When Co1 F6 Li6 O1 [I4/mmm] is calculated with r2SCAN+U, the atomic volume is 8.4 Å³ per atom.
We ran r2SCAN+rVV10 on Rb3 Sb2 [P4/mbm] and found that its mass density is 3.63 g/cm^3, its formation energy with respect to competing phases is 88 meV atom⁻¹, its cohesive energy (E_coh) is 2.09 eV atom⁻¹ and its density of states at the Fermi energy is 0.44 per eV per atom.
We ran DFT-r2SCAN on In1 Ir3 S6 [Pc] and found that its bulk elastic modulus is 151 GPa.
When FeF2 [C2/m] is calculated with r2SCAN+U+rVV10, the largest atom-resolved magnetic moment is 3.45 μB, the μ_0M_s is 0.43 T and the energy change from FM to the most stable non-FM ordering is -21.8 meV per magnetic atom. Measurements on FeF2 (amorphous) find a saturation moment per atom of 1.3 μB (film, approximate; saturated at high field, below 21 K, magnetization). Measurements on FeF2 (rutile, P42/mnm) find an ordered moment of 4.05 μB (powder, for Fe, neutron diffraction).
We ran PBEsol+DMFT at 600 K with a fixed double counting, paramagnetic on L12 MnPt3 [Pm-3m] (double counting: fixed, kelvin: 600) and found that its DMFT gap in the paramagnetic phase is 0.0 eV, its DMFT long-time local moment along one axis in the paramagnetic state, maximum over sites is 4.0 μB and its largest unscreened (instantaneous) local moment along one axis within DMFT is 4.07 μB.
We ran DFT-r2SCAN on Na3 O6 Os1 [P21] and found that its mass density is 4.63 g/cm^3, its formation energy with respect to competing phases is 52 meV atom⁻¹ and its cohesive energy (E_coh) is 4.19 eV atom⁻¹.
We ran DFT-r2SCAN on Al3 N5 Si1 Zn1 [P1] and found that its bulk elastic modulus is 211 GPa.
We ran DFT-r2SCAN on Ag2 Nb1 Rb1 Se4 [C2/m] and found that its atomic volume is 29.7 Å³ per atom.
When Cl3 Hf1 [Pmmn] is calculated with DFT-HSE06, the calculated minimum vertical gap between the valence and conduction bands is 0.85 eV.
When Ce2 In1 Ru2 [P4/mbm] (no spin) is calculated with DFT-r2SCAN, the atomic volume is 21.0 Å³ per atom.
We ran DFT-r2SCAN on V3Rh [Pm-3n] and found that its calculated Eg (N-filled) is 0.00 eV.
When As2 Ca4 Li1 Te1 [I4/mcm] is calculated with DFT-PBE, the ΔEf is -1.06 eV atom⁻¹.
We ran r2SCAN+rVV10 on Ag3 Au1 O2 [C2/m] and found that its mass density is 8.92 g/cm^3, its formation energy with respect to competing phases is 53 meV atom⁻¹ and its cohesive energy (E_coh) is 3.30 eV atom⁻¹.
We ran DFT-HSE06 on F7 La1 Pb2 [Imm2] and found that its calculated band-gap energy is 6.08 eV.
We ran DFT-r2SCAN on Cs1 Rb1 Te2 [P-6m2] and found that its magnetization M is 0.00 μB/atom.
We ran DFT-HSE06 on Ba2PbTeO6 [C2/m] and found that its calculated band-gap energy is 2.95 eV.